DFT results

N12 predicts that hexagonal ZrAgSn (space group P-62m) (keeping the ZrAgAl lattice) has a calculated band gap of 0.00 eV.
GGA-PBEsol gives orthorhombic-I zirconium oxide (under biaxial strain of -0.8% in the (001) plane) a volume of 11.0 Å³ per atom. As measured, unstrained ZrO2 (P21/c) has a volume of 11.73 Å³/atom (298 K, diffraction).
r²SCAN gives monoclinic Ru6CuRhAl16 (space group C2/m) (under biaxial strain of +2% in the (001) plane) a density of states within about 0.4 eV of the Fermi level of 0.240 states/eV per atom, an energy relative to the unstrained cell of 8.972 meV/atom and a mean in-plane stress, positive in tension of 5.138 GPa.
r²SCAN predicts that tetragonal ordered W0.5Mo0.5Ge0.5Si1.5 (space group P4mm) (under biaxial strain of +1.5% in the (001) plane) has a calculated band gap of 0.00 eV.
GGA-PBEsol gives tetragonal Tl2NbO3F (space group I4mm) (-1.5% uniaxial deformation along [100], cell otherwise fixed) (remark: doubtful) a hole mass (harmonic mean over directions) of 0.829 m_e.
GGA-PBEsol predicts that CsCrTe2 (space group R3m) (+1% biaxial strain in the (0001) plane) has a strain normal to the (0001) plane of -0.635 %.
WC gives cubic Co2GaGe (space group Fm-3m) (+1.5% uniaxial strain parallel to [111]) a net moment of 0.29 μB per atom.
HSE06 predicts that tetragonal Ti2Nb2IrCu (space group P4/mmm) has a calculated band gap of 0.00 eV.